{"formula": "ordered PbS0.5Se0.5", "sg": "No. 99", "case": "Au_Pb defect (next to 4 S and 2 Se), 12.5% Au", "xc": "HSE06", "theoretical widest gap near the Fermi level [eV]": 0.652, "theoretical gap between filled and empty levels [eV]": 0.000, "experiment": "undoped PbS0.5Se0.5 (alloy, Fm-3m): band gap 0.33 eV (300 K)"}
{"formula": "CrMnO4", "sg": "Cmcm", "xc": "HSE06", "remark": "not the ground state", "theoretical widest gap near the Fermi level [eV]": 1.974, "theoretical gap between filled and empty levels [eV]": 1.974, "largest spin moment on one atom [μB]": 4.352}
{"formula": "barium diselenite", "sg": "No. 15", "case": "Cu_i[0] defect, 32-atom cell", "xc": "HSE06+D3(BJ)", "theoretical widest gap near the Fermi level [eV]": 2.255, "theoretical gap between filled and empty levels [eV]": 2.255, "net spin moment of the cell [μB]": 1, "largest spin moment on one atom [μB]": 0.409}
{"formula": "Ga4Al2P3As3", "sg": "Pm", "case": "Se substituting for P (site 1 of 3), 1 in 6", "xc": "PBEsol", "theoretical widest gap near the Fermi level [eV]": 0.861, "theoretical gap between filled and empty levels [eV]": 0.000}